Compound & Symmetry & System & experiment & Theory & Remark & Result \\
\hline
MgCdS2O8 & Amm2 & N substituting for O (site 2 of 4), 12.5% N & - & r²SCAN & - & lattice constant a 6.624 Å; lattice constant b 6.676 Å; lattice constant c 6.336 Å; mean distance from the doped site to its nearest neighbour 1.574 Å; change in volume per atom -0.668 % \\
α-germanium(II) selenide & Pnma & - & volume 22.91 Å³/atom (diffraction) & LDA & - & volume 21.8 Å³ per atom \\
hafnium germanate & Cmmm & (010) face, 10.0 Å slab & - & GGA-PBEsol & - & calculated smallest direct gap 0.670 eV \\
In₂GaAsSb₂ & P3m1 & Al substitutional on In (next to 3 As and 1 Sb), 1 in every 8 substituted & - & HSE & - & calculated gap between filled and empty levels 0.074 eV \\
Al₂AsN & Cm & (010) face, 5.4 Å slab & - & GGA-PBEsol & - & calculated band gap 1.18 eV \\
Sc₂GaN₃ & Cmc2₁ & (100) face, 5.4 Å slab & - & PET-OMat-S (machine-learned potential) & - & surface energy 1.45 J/m² \\
RuCoCuAl₃ & Amm2 & (010) face, 6.2 Å slab & - & GGA-PBEsol & doubtful & largest spin moment on one atom 0.264 μB \\
HfSn₂S₅Se & P3m1 & Te substitutional on Se, 1 in every 4 substituted & - & PET-OMat-S+D3(BJ) (machine-learned potential) & - & substitution energy 0.72 eV \\
HfPt₃Se₄Te₄ & P3m1 & atomically thin sheet, number of layers: 2 & - & HSE & - & calculated band gap 0.43 eV \\
bismuth(III) bromide & C2/m & atomically thin sheet, layer count 1 & - & r2SCAN+D3(BJ) & - & formation energy -0.98 eV per atom \\
In₂HfSiO₇ & Cm & - & - & GGA-PBE & doubtful: it includes the strain energy of another functional's geometry & formation energy -2.31 eV per atom \\
Th₃Rh₃AlGa₂ & Amm2 & - & - & r²SCAN & - & mean distance from Ga to its 6 nearest neighbours 2.792 Å \\
Li4RhH4 & I4/m & - & - & revPBE & - & density of states within about 0.2 eV of the Fermi level 0.134 states/eV per atom \\
TiAl₂ & Cmmm & - & - & PET-OMat-S (machine-learned potential) & - & formation energy -0.44 eV per atom \\
Li3NbS4 & P-43m & As substituting for S, 6.25% As & - & rSCAN & - & net spin moment of the cell 1 μB; largest spin moment on one atom 0.263 μB \\
tantalum monophosphide & I4₁md & (110) face, 4.7 Å slab & - & r²SCAN & - & mean distance to the nearest neighbour 2.483 Å; distance between the film's outermost nuclei 3.844 Å; shortest distance between two atoms 2.440 Å \\